{"compound": "La₂IrGa₈", "space_group": "P4/mmm", "method": "DFT (r2SCAN)", "atomic volume [A^3/atom]": 20.4}
{"compound": "CoV₃O₈", "space_group": "P1", "method": "r2SCAN+U", "atomic volume [A^3/atom]": 21.7}
{"compound": "1T-TiS2", "space_group": "P-3m1", "method": "r2SCAN+rVV10", "atomic volume [A^3/atom]": 19.3, "expt.": "volume 18.96 Å³/atom (diffraction)"}
{"compound": "Cs₂Sn₂Ge₂O₇", "space_group": "P3̄m1", "method": "DFT (r2SCAN)", "atomic volume [A^3/atom]": 19.5}
{"compound": "AuSnGeAs", "space_group": "R3m", "method": "r2SCAN+rVV10", "atomic volume [A^3/atom]": 25.2}
{"compound": "AgCuGaF₆", "space_group": "C2/c", "method": "DFT (r2SCAN)", "atomic volume [A^3/atom]": 13.6}
{"compound": "bismuth cobaltite", "space_group": "Pnma", "method": "r2SCAN+U", "atomic volume [A^3/atom]": 11.8}
{"compound": "Na2Fe3(PO4)3", "space_group": "C2/c", "method": "r2SCAN+U", "atomic volume [A^3/atom]": 11.0, "expt.": "volume 11.13 Å³/atom (diffraction)"}
{"compound": "TiCu5Zn4", "space_group": "P4/mmm", "method": "DFT (r2SCAN)", "atomic volume [A^3/atom]": 12.8}
{"compound": "Y4IrTe2Se", "space_group": "P2/m", "method": "r2SCAN+rVV10", "atomic volume [A^3/atom]": 26.9}
{"compound": "TiNb2Sn", "space_group": "P42/mmc", "method": "DFT (r2SCAN)", "atomic volume [A^3/atom]": 18.5}
{"compound": "BaV₂O₅(SeO₃)", "space_group": "Pnma", "method": "DFT (r2SCAN)", "atomic volume [A^3/atom]": 14.2, "expt.": "volume 14.02 Å³/atom (296 K, diffraction)"}